Q: What does PBE give for the (10-10) Hf2ZrCN2 surface (space group P-3m1, No. 164) (11.3 Å film)?
A: The workfunction is 3.75 eV.

Task: estimate the r²SCAN result for the (100) Cu3Al4 surface (space group C2/m, No. 12) (8.8 Å film).
Answer: workfunction 4.39 eV

Q: What does RPBE give for the (11-20) Hg2SSe surface (space group P3m1, No. 156) (6.4 Å film) (remark: doubtful: it includes the strain energy of another functional's geometry)?
A: The γ_surf is 0.08 J/m^2.

Q: What does MACE-MPA-0 (machine-learned potential) give for the (010) In4AlP3As2 surface (space group Cm, No. 8) (4.2 Å film)?
A: The γ_surf is 0.47 J/m^2.

Q: What does PBE give for Cu4SnN4 (space group P-43m, No. 215)?
A: The Hill-averaged Poisson ratio is 0.338.

Q: What does r²SCAN give for the (111) AuCu3-type YSn3 surface (space group Pm-3m, No. 221) (5.4 Å film) (remark: doubtful)?
A: The workfunction is 3.97 eV.

Task: estimate the LDA result for Si-site Zn in fluorite-type cobalt disilicide (1 in 16) (remark: doubtful: it includes the strain energy of another functional's geometry).
Answer: substitution energy 1.27 eV

Task: estimate the BLYP result for Na2PdC2 (space group P-3m1) (under -1.2% of biaxial strain in the (0001) plane (on the ordered crystal's own axes)).
Answer: calculated maximum bandgap in the neighbourhood of the Fermi energy 0.847 eV and calculated gap between the highest occupied and lowest unoccupied levels 0.847 eV
In the lab, unstrained Na2PdC2 (P-3m1) shows a smallest direct gap of 2.09 eV (powder, diffuse reflectance).

Task: estimate the PET-OMAD-S (machine-learned potential) result for CuAu-ordered Ga2AsP (space group P-4m2, No. 115).
Answer: bulk modulus B_0 72 GPa

Task: estimate the r²SCAN result for Se-site N (4-fold site) in ZrSe2 (zirconium(IV) selenide) (space group P2_1/c, No. 14) (1 in 16).
Answer: calculated maximum bandgap in the neighbourhood of the Fermi energy 0.974 eV and calculated gap between the highest occupied and lowest unoccupied levels 0.000 eV
When undoped ZrSe2 (1T, P-3m1) is measured, the band gap is 1.1 eV.

Q: What does HSE06@PBE give for the (110) NbNO surface (space group I4_1md, No. 109) (5.6 Å film)?
A: The E_vac − E_VBM is 7.17 eV.

Q: What does MACE-MPA-0 (machine-learned potential) give for a neutral missing Al atom (6-fold site) in Bi2Al4O9 (space group Pbam, No. 55) (30-atom cell, from the pure elements)?
A: The E_form is 11.29 eV.

Q: What does LDA give for NiSi2 (nickel disilicide) (space group Fm-3m, No. 225) (remark: doubtful: it includes the strain energy of another functional's geometry)?
A: The ΔE_f is -0.44 eV per atom.
In the lab, it shows a formation enthalpy of -85.8 kJ/mol.

Task: estimate the LDA result for 1T-niobium disulphide.
Answer: DOS within ~0.4 eV of E_F 0.536 states/eV per atom

Q: What does PBEsol give for In2SiGeO7 (space group Cm, No. 8)?
A: The volume per atom is 12.5 Å³/atom.

Task: estimate the LDA result for ilmenite-type MgGeO3 (space group R-3).
Answer: static dielectric constant 10.1
In the lab, MgGeO3 (Pbca) shows a static permittivity of 6.8 (polycrystal, microwave dielectric measurement).